[hybrid DFT (HSE06)] beta-lithium metatitanate (C2/c): calculated least direct gap = 4.96 eV
[HSE06+D3] BrFHSc (Cmc21): calculated least direct gap = 4.44 eV, density = 4.07 g/cm³, energy above competing phases = 137 meV/atom
[hybrid DFT (HSE06)] BKN2Na2 (I4/mmm): calculated least direct gap = 3.49 eV
[BEEF-vdW] MgMoO4 (magnesium molybdate) (P-421m): calculated least direct gap = 1.65 eV [measured: MgMoO4 (C2/m): optical gap 4.97 eV (the energy at which the edge's Urbach tails converge, from 100 to 500 K, by optical absorption, on a single crystal)]
[hybrid DFT (HSE06)] Li2SnO3 (lithium metastannate) (C2/c): calculated least direct gap = 4.68 eV, density = 5.15 g/cm³, energy above competing phases = -42 meV/atom [measured: Li2SnO3 (β, C2/c): density 4.98 g/cm³ (single crystal, X-ray density, X-ray diffraction)]
[hybrid DFT (HSE06)] MgCO3 (magnesium carbonate) (R32): calculated least direct gap = 7.20 eV
[hybrid DFT (HSE06)] Bi2MnTe4 (manganese bismuth telluride) (R-3m): calculated least direct gap = 1.21 eV [measured: band gap 0.17 eV (single crystal, 30 K, infrared interband onset)]
[hybrid DFT (HSE06)] HCN (formonitrile) (Imm2): calculated least direct gap = 8.52 eV
[hybrid DFT (HSE06)] K3Si3B2O10Br (C2): calculated least direct gap = 6.41 eV
[hybrid DFT (HSE06)] Cl2ILa (P21/m): calculated least direct gap = 4.08 eV
[hybrid DFT (HSE06)] H2O4PTl3 (R3): calculated least direct gap = 3.34 eV
[hybrid DFT (HSE06)] Rb3TlCl4 (P4/mmm): calculated least direct gap = 5.20 eV
[DFT (r2SCAN)] Rb4WRe2O12 (I-42d): calculated least direct gap = 3.99 eV
[hybrid DFT (HSE06)] LuTe2Tl (R-3m): calculated least direct gap = 2.07 eV
[hybrid DFT (HSE06)] AgCuSe (silver copper selenide) (Cmcm): calculated least direct gap = 0.96 eV, density = 6.57 g/cm³, energy above competing phases = 7 meV/atom [measured: AgCuSe (eucairite): density 7.887 g/cm³ (X-ray density)]
[hybrid DFT (HSE06)] pyrite-type CdS2: calculated least direct gap = 2.45 eV, density = 4.58 g/cm³, energy above competing phases = 86 meV/atom
[hybrid DFT (HSE06)] Cl2FRb (P4/mmm): calculated least direct gap = 3.99 eV
[HSE06+D3] Hg2PbS2Se (C2): calculated least direct gap = 2.24 eV, density = 8.38 g/cm³, energy above competing phases = 26 meV/atom
[hybrid DFT (HSE06)] S3SbTl3 (R3m): calculated least direct gap = 2.10 eV
[hybrid DFT (HSE06)] S3ScTb (Pnma) (remark: 4f levels left out): calculated least direct gap = 2.94 eV
[DFT (r2SCAN)] Ag2WS4 (silver tetrathiotungstate) (I-42m): calculated least direct gap = 1.84 eV
[hybrid DFT (HSE06)] S28Ti9Zr5 (P2/m): calculated least direct gap = 1.14 eV
[DFT (r2SCAN)] huntite-type terbium aluminium borate (remark: 4f levels left out): calculated least direct gap = 6.26 eV
[hybrid DFT (HSE06)] H6Mg2Os (R-3): calculated least direct gap = 4.68 eV